Simulation summary

* CuIrF6 (R-3): DFT-HSE06 calculated energy band gap 2.0 eV
* tetragonal Hf₄Fe₃Cu (#123): DFT-r2SCAN K0 143 GPa
* orthorhombic Hf₂ZnB₂ (#65): DFT-r2SCAN elongation of the equilibrium morphology 1.01, flatness of the minimum-surface-energy crystal shape 1.3, largest {hkl} Wulff area fraction 22 %, surface energy weighted by Wulff facet area fractions 2.493 J/m², ΔEf (5 nm particle) -0.491 eV/atom, equilibrium morphology sphericity 0.94
* InB3O6 (C2): DFT-HSE06 calculated energy band gap 5.3 eV
* CdZn2O3 (Cc), (010) surface: DFT-r2SCAN adsorption energy of NO calculated with this run's functional 3.01 eV
* cubic Cs₂NaGdI₆ (#225): an estimate of Ce³⁺'s light (r²SCAN+U ΔSCF and a learned potential's force constants, scaled to measurement) estimated Eem (Ce³⁺, 5d→4f) 3.09 eV
* rhombohedral ZnAl₁₀O₁₆ (#160): DFT-r2SCAN E_f -3.2 eV/atom
* rhombohedral InSb₂Se₄ (#166): r²SCAN+rVV10 mean atomic volume 26 A^3/atom